DFT results

Compound & Space group & System & Method & Formation energy [eV/atom] & experiment \\
\hline
niggliite (PtSn) & - & - & HSEsol & -0.71 & formation enthalpy -117.2 kJ/mol, or -0.6071 eV/atom (298 K, direct calorimetry) \\
EuIn2As2 & P63/mmc & - & hybrid DFT (HSE06) & -0.74 & - \\
sodalite-type Ca$_4$Al$_6$WO$_{16}$ & #217 & - & r²SCAN0 & -3.21 & - \\
SbO$_2$ & #33 & - & HSE06, corrected for spin-orbit coupling & -1.32 & formation enthalpy -214 kcal/mol for Sb2O4 (orthorhombic, 298 K) \\
L12 Ni$_3$Al & - & - & r²SCAN+rVV10 & -0.42 & formation enthalpy -153.1 kJ/mol, or -0.3967 eV/atom \\
L12 FeNi$_3$ & #221 & - & vdW-DF3-opt2 & -0.09 & - \\
clinopyroxene CaFeSi$_2$O$_6$ & - & - & r²SCAN+D4 & -2.84 & formation enthalpy -2839.9 kJ/mol (hedenbergite, 298.15 K) \\
α-GeTe & - & - & r²SCAN+D4 & -0.04 & formation enthalpy -7.8 kcal/mol, or -0.169 eV/atom (298 K) \\
cubic Laves phase LuAl$_2$ & - & - & hybrid DFT (HSE06) & -0.53 & - \\
cotunnite (PbCl$_2$) & #62 & - & DFT (PBE) & -1.20 & formation enthalpy -359.1 kJ/mol (C23, 298 K) \\
spinel CdCr2Se4 & Fd-3m & - & r²SCAN0 & -0.98 & - \\
β-CdTeO$_3$ & #62 & - & rVV10 & -1.24 & CdTeO3 (amorphous): formation enthalpy -618 kJ/mol \\
HoAu$_3$ & #59 & - & AM05 & -0.73 & - \\
rhombohedral Bi$_2$Se$_3$ & #166 & using the r2SCAN-rVV10 relaxed structure & RPA & -0.41 & formation enthalpy -139 kJ/mol (at 298 K, by electromotive force measurements) \\
CeNiC2 & Amm2 & - & DFT (r2SCAN) & -0.34 & - \\
CsYTe$_3$O$_8$ & #148 & - & rev-vdW-DF2 & -1.82 & - \\